Calculated properties

PBEsol gives Z phase (CrNbN) a mean atomic volume of 11 Å³ per atom. Measurements on CrNbN (P4/nmm) find a volume of 11.36 Å³/atom (diffraction).